With GGA-PBEsol, we obtain for Al₃IrCa₃Si₂ (P6̄2m) a lowest optical phonon at the zone centre (negative if imaginary) of 114.2 cm⁻¹, a resistivity from phonons at 300 K (in the basal plane) of 39.72 μΩ cm, a resistivity from phonons at 300 K (along c) of 81.61 μΩ cm, an electron-phonon coupling constant λ of 0.568 and an electrons' mean free path at 300 K of 4.012 nm.

With r²SCAN, we obtain for gamma-TaNO ((100) biaxial strain, ε = +1.2%) a longest distance from N to its first shell of neighbours of 2.241 Å and a strain normal to the (100) plane of -1.233 %.

With SG4, we obtain for ordered Mg₀.₇₅Cd₀.₂₅O (Cmmm) a volume of 10.4 Å³ per atom.

Calculations on Zr₂MgC (R3̄m) with HSE06 yield a calculated band gap of 0.00 eV.

With HISS, we obtain for CuHg2InS4 (Cm) a calculated band gap of 1.22 eV.

With r2SCAN+D3(BJ), we obtain for ordered GaTe₀.₁₂₅Se₀.₈₇₅ (P3m1) a calculated smallest direct gap of 1.073 eV.

With r²SCAN, we obtain for Ba₄As₂HBr (R3̄m) a static dielectric constant of 18.2.

Calculations on BiGaMg₂O₆ (R3) ((101̄0) biaxial strain, ε = -4.5%) with r2SCAN+D4 yield a calculated band gap of 1.98 eV.

With GGA-PBEsol, we obtain for Ca2CuO3 (Immm) (+1% biaxial strain in the (100) plane) (remark: without LO-TO splitting) a highest zone-center phonon frequency of 619 cm⁻¹. As measured, unstrained Ca2CuO3 (Immm) has a highest zone-centre phonon of 670 cm⁻¹ (powder, FTIR transmission).

With Stillinger-Weber (force field), we obtain for Cd2SeTe (I-42d) a lowest optical phonon at the zone centre (negative if imaginary) of 82.38 cm⁻¹.

With TM, we obtain for Co3Si (P63/mmc) (+2% biaxial strain in the (10-10) plane) a calculated band gap of 0.00 eV. As measured, unstrained Co3Si (phase not stated) has a band gap of 0 eV (metallic, no gap).

With optB88-vdW, we obtain for ScYCS (R3m) a density of states within about 0.2 eV of the Fermi level of 0.049 states/eV per atom.

With PET-OMAD-S+D3(BJ) (machine-learned potential), we obtain for ZnYSbS (R3̄m) an elastic constant C11 of 95.99 GPa, an elastic constant C12 of 60.78 GPa, an elastic constant C13 of 45.38 GPa, an elastic constant C33 of 106.5 GPa and an elastic constant C44 of -14.19 GPa.

Calculations on Mn₂SrSb₂ (P3̄m1) ((0001) biaxial strain, ε = -1%) with GGA-PBEsol (remark: not the ground state) yield a strain normal to the (0001) plane of 0.777 %.

With r²SCAN, we obtain for In₅As₃SO₂ (Pmm2) a density of 4.958 g/cm³, a mean distance to the nearest neighbour of 2.321 Å, a lattice constant a of 3.967 Å, a lattice constant b of 12.54 Å, a lattice constant c of 5.810 Å and a mean distance from S to its 2 nearest neighbours of 2.394 Å.

Calculations on NaZr2SbTe2 (R-3m) with MACE-MPA-0 (machine-learned potential) (remark: without LO-TO splitting) yield a highest zone-center phonon frequency of 194 cm⁻¹.